{"formula": "AgInS2", "sg": "Pmn21, #31", "xc": "PET-OMAD-S (machine-learned potential)", "atomic volume [Å3/atom]": 24.2, "experimental value": "AgInS2 (R-3m): volume = 19.76 Å³/atom (diffraction)"}
{"formula": "AsInPd5", "sg": "P4/mmm, #123", "xc": "MS-PBEl", "atomic volume [Å3/atom]": 16.0}
{"formula": "Cl6CsNaSn2", "sg": "R3, #146", "xc": "PET-MAD-S 1.6 (machine-learned potential)", "atomic volume [Å3/atom]": 33.2}
{"formula": "CN2NbW2", "sg": "Cm, #8", "xc": "SevenNet-0 (machine-learned potential)", "atomic volume [Å3/atom]": 10.7}
{"formula": "Cd6ZnTe7", "sg": "R3m", "xc": "HSE", "atomic volume [Å3/atom]": 34.4}
{"formula": "Bi2CaLi2Sr", "sg": "P-3m1, #164", "xc": "r²SCAN", "atomic volume [Å3/atom]": 27.6}
{"formula": "AlAu2In", "sg": "P4/mmm, #123", "xc": "SCAN+rVV10", "atomic volume [Å3/atom]": 17.8}
{"formula": "Br5LiNa2Tl2", "sg": "C2/m, #12", "xc": "BEEF-vdW", "atomic volume [Å3/atom]": 31.9}
{"formula": "CsNa2As", "sg": "Fm-3m", "xc": "r²SCAN", "atomic volume [Å3/atom]": 28.5}
{"formula": "rock-salt VC", "sg": "Fm-3m", "xc": "r²SCAN", "atomic volume [Å3/atom]": 8.9, "experimental value": "volume = 9.14 Å³/atom (diffraction)"}
{"formula": "AsGaIn4Sb4", "sg": "Imm2, #44", "case": "pressurized to 6 GPa", "xc": "BEEF-vdW", "atomic volume [Å3/atom]": 30.6}
{"formula": "Ca4Cu3AuGa2", "sg": "Cm", "case": "-1% biaxial strain in the (001) plane", "xc": "BEEF-vdW", "atomic volume [Å3/atom]": 22.0}
{"formula": "PtSi2", "sg": "Pnnm, #58", "xc": "HSE", "atomic volume [Å3/atom]": 15.8}
{"formula": "GaN", "xc": "LAK", "atomic volume [Å3/atom]": 11.8, "experimental value": "volume = 11.52 Å³/atom (diffraction)"}
{"formula": "Sr2Zn3", "sg": "Immm", "xc": "GGA-PBEsol", "atomic volume [Å3/atom]": 25.2}
{"formula": "Ca4GeP", "sg": "P4/mmm, #123", "xc": "GGA-PBEsol", "atomic volume [Å3/atom]": 27.7}